Simulation summary

* In (indium metal), film, in (111) orientation,, thickness ≈ 10 Å: DFT (PBE) lattice constant a 5.395 Å, mean distance to the nearest neighbour 3.153 Å, height between the outermost atoms 7.749 Å
* CaPd2Ge2 [I4/mmm], As_Ge, 1 of 10 replaced: r2SCAN meta-GGA lattice constant a 4.309 Å, lattice constant c 10.13 Å, mean distance from the doped site to its 5 nearest neighbours 2.542 Å, change in volume per atom 0.046 %
* LiZnP [F-43m]: DFT (PBE) lattice constant a 5.747 Å, density 3.614 g/cm³, mean distance to the nearest neighbour 2.489 Å, shortest distance between two atoms 2.489 Å; vs experiment: a = 5.756 Å (powder)
* 6H-cadmium(II) iodide [P-3m1]: PBE+D3(BJ) lattice constant a 4.241 Å, lattice constant c 20.49 Å, density 5.716 g/cm³, mean distance to the nearest neighbour 2.997 Å, mean spacing of the layers 6.830 Å; vs experiment: a = 4.24, c = 20.52 Å (P-3m1 polytype with c = 20.52 A); CdI2 (α, hexagonal): density 5.67 g/cm³ (303 K)